Simulation summary

rigid-ion Morse (force field) run on SnSi3O8 (R3m), at 5 GPa finished: volume = 18.8 A^3/atom
MACE-MPA-0 (machine-learned potential) run on orthorhombic Mg₂ZrO₄ (Imma), +1% strain applied along the [010] axis finished: volume = 12.3 A^3/atom
DFT-PBEsol run on PbZnS2 (R-3m), at 6 GPa finished: volume = 19.4 A^3/atom
MACE-MPA-0 (machine-learned potential) run on CsRbAgSbCl6 (F-43m) finished: volume = 31.9 A^3/atom
DFT-PBE run on trigonal ordered Cd₀.₂₅Hg₀.₂₅Zn₀.₅S (P3m1), biaxial ε∥ = -1.2%, (0001) plane finished: volume = 22.8 A^3/atom
DFT-PBEsol run on Pb2Zr2Se3Te3 (Amm2) finished: volume = 31.6 A^3/atom
MACE-MPA-0 (machine-learned potential) run on tetragonal Sr₂RuNbO₆ (I4/m), -3% strain applied along the [110] axis finished: volume = 12.9 A^3/atom
DFT-PBE run on rhombohedral Hf₃Si₃N₈ (R3̄m) finished: volume = 11.0 A^3/atom
PET-MAD-S 1.6+D3(BJ) (machine-learned potential) run on spinel Mg₂GeO₄, biaxial ε∥ = +1%, (110) plane finished: volume = 10.1 A^3/atom; vs lab value: unstrained Mg2GeO4 (Fd-3m): volume 10.01 Å³/atom (diffraction)
DFT (LDA) run on monoclinic ordered SnS₀.₂₅Se₀.₂₅Te₀.₅ (Pm), biaxial ε∥ = +1.6%, (001) plane finished: volume = 27.5 A^3/atom
optB88-vdW run on monoclinic TaWSe₄ (C2/m), biaxial ε∥ = +3%, (100) plane finished: volume = 23.2 A^3/atom
MACE-MPA-0 (machine-learned potential) run on tetragonal SrHfO₃ (P4/mbm) finished: volume = 14.0 A^3/atom
PET-OMAD-S (machine-learned potential) run on monoclinic In₂O₃ (C2/c) finished: volume = 17.4 A^3/atom; vs lab value: In2O3 (R-3c): volume 12.61 Å³/atom (diffraction)
DFT-PBE run on D022 TaAl₃, +1% strain applied along the [001] axis finished: volume = 16.1 A^3/atom; vs lab value: unstrained TaAl3 (I4/mmm): volume 15.75 Å³/atom (293 K, diffraction)
rigid-ion Morse (force field) run on trigonal BaSr₂Ti₃O₉ (P3̄m1), biaxial ε∥ = -1%, (112̄0) plane finished: volume = 12.2 A^3/atom
PET-OMat-S (machine-learned potential) run on rhombohedral Pt₃NiAl₄ (R3) finished: volume = 14.3 A^3/atom
MACE-MPA-0 (machine-learned potential) run on tetragonal RbScTi₂O₆ (I4̄2m) finished: volume = 11.6 A^3/atom
DFT-r2SCAN run on Pd finished: volume = 15.1 A^3/atom; vs lab value: volume 14.75 Å³/atom (diffraction)
DFT-PBEsol run on IrMoO5 (Amm2), -1.2% biaxial strain in the (001) plane finished: volume = 12.7 A^3/atom
PBE+D3 run on BaSnO2 (P4mm) finished: volume = 18.7 A^3/atom
DFT-PBEsol run on monoclinic ordered Mg₀.₅Zn₀.₅GeO₃ (Cm) finished: volume = 11.0 A^3/atom
PBE+D3(BJ) run on monoclinic ZnNSe₃ (C2/m) finished: volume = 19.4 A^3/atom
PBE+D3(BJ) run on rhombohedral ordered AsSbSe₀.₅Te₂.₅ (R3m) finished: volume = 28.3 A^3/atom
DFT-PBEsol run on orthorhombic K₂CoTiO₄ (Pmm2) finished: volume = 11.9 A^3/atom
DFT-r2SCAN run on rhombohedral ordered Mg₀.₅Cd₀.₅Se (R3m), biaxial ε∥ = -0.5%, (101̄0) plane finished: volume = 27.4 A^3/atom
GFN1-xTB (tight binding) run on monoclinic SnGe₅ (P2₁) finished: volume = 22.5 A^3/atom
DFT-PBEsol run on MnPd2 (Pnma), +2% biaxial strain in the (001) plane finished: volume = 14.6 A^3/atom
DFT-PBE run on monoclinic Ta₆CN₅ (P2/m), under 1.5 GPa pressure finished: volume = 10.9 A^3/atom
DFT (LDA) run on trigonal AgCuCl₂ (P3m1) finished: volume = 20.2 A^3/atom
PET-OMAD-S (machine-learned potential) run on orthorhombic Cd₂HgSTe₂ (Imm2), -1.6% strain applied along the [001] axis finished: volume = 30.9 A^3/atom
DFT (LDA) run on hexagonal Au₂BiSn (P6̄m2) finished: volume = 23.4 A^3/atom
PBE+U run on trigonal SrAgVF₆ (P3̄1c) finished: volume = 16.5 A^3/atom